orthorhombic Ti2Ta2NbVC6 [Amm2, no. 38] by optB88-vdW → density of states within about 0.4 eV of the Fermi level 0.400 states/eV per atom
monoclinic tin molybdenum sulfide (SnMoS4) [P2_1/m, no. 11] by r2SCAN+rVV10 → density of states within about 0.4 eV of the Fermi level 0.213 states/eV per atom
SrPd2As2 [I4/mmm], Ba substituting for Sr, 1 in 5 by DFT-PBEsol → density of states within about 0.4 eV of the Fermi level 0.435 states/eV per atom
Nb2CSn MAX phase [P6_3/mmc, no. 194], neutral carbon self-interstitial, 32-atom cell by DFT-PBE → density of states within about 0.4 eV of the Fermi level 0.506 states/eV per atom
orthorhombic niobium tungsten selenide (NbW3Se8) [Pmm2, no. 25] by rVV10 → density of states within about 0.4 eV of the Fermi level 0.323 states/eV per atom
MnFe2Co [P2/m], Ni substituting for Fe, 25% Ni by DFT-PBE → density of states within about 0.4 eV of the Fermi level 1.204 states/eV per atom, spin polarisation near the Fermi level -7.24 %, net spin moment of the cell 16.86 μB, largest spin moment on one atom 2.635 μB
tetragonal CoCuAl2 intermetallic [P4/mmm, no. 123], neutral copper-on-cobalt antisite defect, 32-atom cell by PW91 → density of states within about 0.4 eV of the Fermi level 0.401 states/eV per atom, spin polarisation near the Fermi level -1.92 %, largest spin moment on one atom 0.236 μB
orthorhombic hafnium zirconium titanium nitride (HfZrTiN3) [Imm2, no. 44], neutral titanium-on-hafnium antisite defect, 30-atom cell by DFT-PBEsol → density of states within about 0.4 eV of the Fermi level 0.397 states/eV per atom
cubic ordered Hf0.5Zr0.5Mo2 [F-43m, no. 216], vanadium-for-zirconium substitution, 1 in 4 by optB88-vdW → density of states within about 0.4 eV of the Fermi level 0.669 states/eV per atom
trigonal V2NbB2C [P-3m1, no. 164] by DFT-PBE → density of states within about 0.4 eV of the Fermi level 0.369 states/eV per atom, energy of mixing from V2NbC3 and V2NbB3 in the P-3m1 structure 8.777 meV/atom
rhombohedral bismuth ruthenium oxide (BiRuO3) [R3c, no. 161] by rev-vdW-DF2+U → density of states within about 0.4 eV of the Fermi level 0.699 states/eV per atom
α-Co [P6_3/mmc, no. 194] by SCAN → density of states within about 0.4 eV of the Fermi level 0.807 states/eV per atom, spin polarisation near the Fermi level -69.32 %, largest spin moment on one atom 1.774 μB [measured: ordered moment = 1.71 μB (powder, for Co)]